Computed values

Zn₂TeS in I4̄2d
functional: an optimally tuned hybrid (PBE-based, with a spin-orbit correction)
theoretical difference between the minimum direct gap and the fundamental gap with the optimally tuned hybrid functional: 0.00 eV

CoRu₃B₆ in P3m1, spin-orbit: if heavy
functional: linear response in r2SCAN
λ_ep (r2SCAN, with any SOC correction): 0.23

TaW₃Si₈ in P4/mmm
functional: r2SCAN
V/N: 13.7 Å³/atom

Mg2Cd3Se5 in I-4m2
functional: r2SCAN with independent particles and G0W0's gap
polarization anisotropy of the absorption onset: 0.10 eV
ion-clamped dielectric constant within the independent-particle approximation (IPA): 5.02
photovoltaic efficiency limit for an absorber thickness of 500 nm: 8.4 %
abs. coeff. (589 nm): 0.00 per μm

TiO(SeO3) in Pc
functional: DD-r2SCANH with spin-orbit coupling
theoretical energy gap: 4.48 eV

Ga2GeO5 in Pnma
functional: r2SCAN
shear modulus G: 64 GPa
Young's modulus of elasticity: 167 GPa

zinc antimonate (ZnSb₂O₆) in P3̄1m
functional: r2SCAN
net spin moment: 0.00 Bohr magnetons per atom

hafnium pyrovanadate (HfV₂O₇) in R3̄
functional: r2SCAN+U+rVV10
net spin moment: 0.00 Bohr magnetons per atom

ZnSi₃ON₄ in Cc
functional: r2SCAN
net spin moment: 0.00 Bohr magnetons per atom

Mg₄FeS₅ in R3̄m
functional: r2SCAN
V/N: 17.3 Å³/atom

CaBiFeTiO6 in R3
functional: HSE06, on the structure from r2SCAN+U, of the electrons alone, at long wavelengths
RI: 2.384
optical anisotropy Δn: 0.165

Al₂Si₇C₇N₂ in P3m1
functional: r2SCAN
mass density: 3.23 g/cm³
decomposition energy ΔE_d (compound minus competing phases): 27 meV/atom
E_coh per atom: 6.28 eV atom⁻¹

B20 nickel monosilicide
functional: r2SCAN
λ × mean-squared phonon energy from r2SCAN (SOC correction included, if any): 128 meV²
ω_log: 17.1 meV

Cd₂Al₂Te₅ in P3̄m1
functional: r2SCAN+D4
V/N: 32.4 Å³/atom

Tb₄Ga₂O₉ in P2₁/c, temperature: 300
functional: Boltzmann equation in PET-OMat, on a structure that the potential relaxed and DFT didn't
wave-like tunneling fraction of κ_L at 300 K from the Boltzmann transport equation with a machine learning potential: 27.00 %
fraction of the scattering of heat-carrying phonons arising from four-phonon (4ph) processes at 300 K in a Boltzmann transport calculation with a machine learning interatomic potential (MLIP): 8.0 %
phonon mean free path at which the normalized cumulative κ_L reaches 0.5 (BTE with an MLFF, T = 300 K): 33.8 nm
lattice thermal conductivity along the a axis at 300 K from the Boltzmann transport equation with a machine learning interatomic potential: 2.15 W/m·K
phononic thermal conductivity κ_ph parallel to the crystallographic b axis at 300 K from the BTE with a machine learning potential (MLP): 1.54 W/m·K
κ_L,c(300 K) from MLIP + phonon BTE: 2.07 W/m·K

Cs₂ZnHfTe₄ in C2/c
functional: r2SCAN+rVV10
mass density: 5.16 g/cm³
decomposition energy ΔE_d (compound minus competing phases): 62 meV/atom
E_coh per atom: 3.49 eV atom⁻¹

AgAs₂ in Pca2₁
functional: strained cells' levels (r2SCAN, without spin-orbit coupling)
electron deformation potential: 2.1 eV

tungsten trioxide (WO₃) in R3
functional: r2SCAN+U
static dielectric constant κ: 39.8
measured: WO3 (P21/c): static permittivity 300

calcium metaborate (CaB₂O₄) in P6₃
functional: r2SCAN
mass density: 3.34 g/cm³
decomposition energy ΔE_d (compound minus competing phases): 29 meV/atom
E_coh per atom: 6.60 eV atom⁻¹
measured: CaB2O4 (calciborite, Pccn): density 2.878 g/cm³

tantalum nitride (TaN) in I4₁md
functional: r2SCAN
mass density: 15.02 g/cm³
E_coh per atom: 7.67 eV atom⁻¹
measured: TaN (hexagonal, P-62m): density 14.36 g/cm³ (theoretical density), cohesive energy 7.8 eV per atom (atomization enthalpy at 298 K, thermochemical cycle)

Mg₃Ga₉O₁₆ in P4̄m2
functional: r2SCAN
net spin moment: 0.00 Bohr magnetons per atom

Tl₃Cu₅O₄ in P2₁/c
functional: r2SCAN+U
V/N: 18.1 Å³/atom

CaGd₂ThAs₄ in P2/m
functional: r2SCAN+rVV10
heat of formation: -1.66 eV atom⁻¹

InGa3N4 in Pmn21
functional: HSE06
theoretical energy gap: 2.35 eV
measured: In0.25Ga0.75N (alloy, wurtzite, P63mc): band gap 2.71 eV (film, spectroscopic ellipsometry)

HfZrN₂ in P6₃/mmc, spin-orbit: if heavy
functional: the bands' velocities (r2SCAN, with PBEsol's spin-orbit correction)
Drude plasma energy at the r2SCAN level, with any correction for the spin-orbit interaction: 1.67 eV

zinc selenide (ZnSe) in P4₂/mnm
functional: r2SCAN+rVV10
V/N: 23.6 Å³/atom
measured: ZnSe (F-43m): volume 22.76 Å³/atom (diffraction)

Cs₂Al₂GeTeO₉ in P2₁/m
functional: HSE06
theoretical smallest valence-to-conduction band separation at the same k-point: 4.99 eV
mass density: 4.75 g/cm³
decomposition energy ΔE_d (compound minus competing phases): 3 meV/atom

NaBi₃ in P4/mmm
functional: r2SCAN, from the optical spectrum
Drude plasma energy ħω_p: 8.64 eV

Mn₃B₄ in Immm
functional: r2SCAN
shear modulus G: 183 GPa
Young's modulus of elasticity: 439 GPa

Ba₂SrPb₆Ge₆O₂₁ in R3̄c, temperature: 300
functional: Boltzmann equation in PET-MAD, on a structure that the potential relaxed and DFT didn't
orientationally averaged κ_ph at T = 300 K from the BTE with MLIP force constants: 0.74 W/m·K
lattice thermal conductivity along the most conductive direction at 300 K from the Boltzmann transport equation with a machine-learned potential: 0.86 W/m·K
smallest eigenvalue of κ_lat (ML potential, phonon BTE, T = 300 K): 0.69 W/m·K
κ_ph anisotropy ratio (max/min, 300 K, MLFF + BTE): 1.25
MLIP-BTE average κ_lat at 300 K with no isotope scattering: 0.75 W/m·K
mean relative phonon linewidth at 300 K (BTE, machine-learning potential): 5.59 %

stannite Cu₂CdSiTe₄ in I4̄2m
functional: Boltzmann equation in r2SCAN+rVV10
r2SCAN BTE coherent share of κ_lat at 300 K: 1.94 %
κ_ph anisotropy ratio (max/min, 300 K, r2SCAN-BTE): 1.27
κ_lat along the lowest-conductivity axis (T = 300 K, BTE, r²SCAN): 4.26 W/m·K
average phonon linewidth-to-frequency ratio at 300 K from the Boltzmann transport equation with r2SCAN: 1.56 %
mean κ_lat at T = 300 K obtained by solving the phonon Boltzmann equation with r2SCAN force constants: 5.02 W/m·K

Sr₃DyMn₂O₈ in Amm2
functional: PBEsol+DMFT at 600 K, paramagnetic, with an assumed rate for phonons
DMFT resistivity at 600 K: 2829 μΩ cm
thermopower at 600 K from DMFT: 1 uV/K